crystal  space group  case  theory  remark  result  lab value
PtCo2Ni  P3m1  -  PW91  -  average volume per atom 12.4 Å³/atom  -
trigonal InAl2Sb3  P3m1, no. 156  -  PBEsol  without LO-TO splitting  top zone-centre optical mode 314 1/cm  -
tetragonal Ba2SrSn3O9  P4/mmm, no. 123  -  RPBE  -  theoretical minimum direct energy gap 1.068 eV  -
In2GaAlS5O  Cm  -  mBJ  doubtful  harmonic average of the effective mass of holes over crystal directions 1.398 m_e  -
monoclinic Zr2NbCN2  Cm, no. 8  Cm order with 67% unlike pairs  PBE  -  theoretical band gap 0.00 eV  -
monoclinic HfZr3S2Se6  Pm, no. 6  -  PBE+D3(BJ)  -  average volume per atom 23.7 Å³/atom  -
MgTe  F-43m  -  HSE06@PBE  -  theoretical band gap 3.24 eV  band gap = 3.5 eV (quoted in the Experimental column of Table 1)
Mo  Im-3m  -1.2% uniaxial strain along [111]  LDA  -  average volume per atom 15.1 Å³/atom  unstrained Mo (Im-3m): volume = 15.59 Å³/atom (diffraction)
rhombohedral KBe2BO3F2  R-3c, no. 167  -  PBEsol  -  theoretical band gap 6.16 eV  KBe2BO3F2 (R32): optical gap = 8.43 eV (UV absorption edge)
rhombohedral Zn2HfGeO6  R3, no. 146  -  SevenNet-l3i5 (machine-learned potential)  -  average volume per atom 10.9 Å³/atom  -
tetragonal GeWO5  I4mm, no. 107  at 8 GPa  MACE-MPA-0 (machine-learned potential)  -  average volume per atom 15.7 Å³/atom  -
Au2Pd2SnSb  Pmm2  -  MACE-MPA-0 (machine-learned potential)  doubtful: it relaxed to a cell whose proportions differ from the given one's by over 8%  lowest optical phonon frequency at Γ (imaginary shown as negative) -41.62 1/cm  -